DFT results

Q: What does DFT (PBE) give for IrCu intermetallic (P6̄m2) (+0.75% biaxial strain in the (0001) plane)?
A: The average DOS within approximately ±0.2 eV of the Fermi level is 1.275 states/eV per atom, the Fermi velocity averaged over the Fermi surface is 2.823 10⁵ m/s and the energy difference ΔE with respect to the unstrained lattice is 1.943 meV/atom.

Task: estimate the MACE-MPA-0 (machine-learned potential) result for platinum tin selenide (PtSnSe) (P2₁3).
Answer: mean atomic volume 21.6 Å³ per atom

Q: What does GW (G0W0 from LDA) give for MgGeO₃ (P4mm) (at 1.5 GPa)?
A: The calculated E_g (direct) is 4.670 eV.
As measured, MgGeO3 (Pbca) at ambient pressure has an optical gap of 5.68 eV (polycrystal, 295 K, diffuse reflectance).

Task: estimate the PET-MAD-S 1.6 (machine-learned potential) result for ScTi3C4 (Cmmm) (+3% biaxial strain in the (010) plane, other dimensions held).
Answer: energy difference ΔE with respect to the unstrained lattice 30.50 meV/atom and half-trace of the in-plane stress tensor (compression negative) 13.94 GPa

Q: What does DFT (PBEsol) give for GaAlNP (P3m1) (+2% uniaxial strain along [0001])?
A: The calculated bandgap is 0.00 eV.

Q: What does DFT (PBEsol) give for AgCo2Al3 (P2/m)?
A: The mean atomic volume is 13.0 Å³ per atom.

Task: estimate the DFT (LDA) result for TiTaAg₂ intermetallic (P2/m).
Answer: mean atomic volume 16.2 Å³ per atom

Task: estimate the DFT (PBEsol) result for SrCa2F6 (I4/mmm) (remark: doubtful).
Answer: reciprocal of the direction-averaged inverse hole effective mass 2.157 m_0

Task: estimate the MACE-MPA-0 (machine-learned potential) result for Mn₂SSe (R3̄m) (+1.2% biaxial strain in the (11-20) plane) (remark: not the ground state).
Answer: mean atomic volume 18.8 Å³ per atom

Q: What does DFT (PBE) give for magnesium zinc sulfide (Mg₅Zn₃S₈) (R3m)?
A: The average electron effective mass is 0.40 m_0.

Q: What does DFT (r2SCAN) give for SnMgSiGeN4 (Cm) (+2% biaxial strain in the (001) plane)?
A: The maximum first-shell bond length around magnesium is 2.130 Å and the perpendicular strain ε_⊥ along the (001) normal is -1.015 %.

Task: estimate the DFT (r2SCAN) result for In4AsP3 (P-43m).
Answer: calculated bandgap 0.59 eV

Q: What does PET-OMAD-S (machine-learned potential) give for YScPb intermetallic (I4/mmm) (-2.25% biaxial strain in the (001) plane, other dimensions held)?
A: The energy difference ΔE with respect to the unstrained lattice is 11.74 meV/atom and the half-trace of the in-plane stress tensor (compression negative) is -3.325 GPa.

Q: What does DFT (r2SCAN) give for HfNbO4 (I41/amd) (remark: doubtful: it includes the strain energy of another functional's geometry)?
A: The E_form is -3.19 eV atom⁻¹.

Task: estimate the DFT (PBEsol) result for indium aluminum phosphide (In₂Al₃P₅) (Imm2) (+2% biaxial strain in the (100) plane, other dimensions held) (remark: without LO-TO splitting).
Answer: highest phonon wavenumber at q = 0 (without LO–TO splitting) 415 cm⁻¹

Task: estimate the GW (G0W0 from PBE) result for cristobalite-type BPO₄ (+2.25% biaxial strain in the (001) plane).
Answer: calculated bandgap 10.47 eV